First-principles data

hexagonal ordered Si₀.₅Ge₀.₅ in P6₃mc by HSE06 → elastic Debye temperature 476.9 K
NbAs2 in C2/m, -2% biaxial strain in the (100) plane by HSE06 → calculated band gap 0.0 eV; vs experimental value: unstrained NbAs2 (C2/m): band gap 0 eV (a metal, no gap)
tetragonal Cr₂TiV₅ in I4/mmm by r2SCAN+rVV10 (remark: doubtful: a missing or small moment may come from starting with too little spin, or none) → density of states within about 0.2 eV of the Fermi level 1.482 states/eV per atom
rhombohedral La₂O₆SnSr in R3, ordered R3 structure with 67% unlike-atom pairs by mBEEF (remark: doubtful: it includes the strain energy of another functional's geometry) → energy relative to the R3 order with 71% unlike pairs -4.976 meV/atom
RbCrSe2 in C2/c by r²SCAN → lattice constant a 7.496 Å, lattice constant b 12.06 Å, lattice constant c 6.100 Å, density 3.894 g/cm³, mean distance to the nearest neighbour 2.686 Å, β of the conventional cell 113.9 °
orthorhombic SeTe₂Zn₃ in C222, (001) biaxial strain, ε = +0.75% by HSE06 → calculated band gap 1.1 eV
orthorhombic MoNb₂O₈ in Cmm2, (001) biaxial strain, ε = +2% by SCAN → calculated band gap 1.6 eV
trigonal AuBiPb in P3m1, (0001) biaxial strain, ε = +2% by r²SCAN → volume 30 Å³ per atom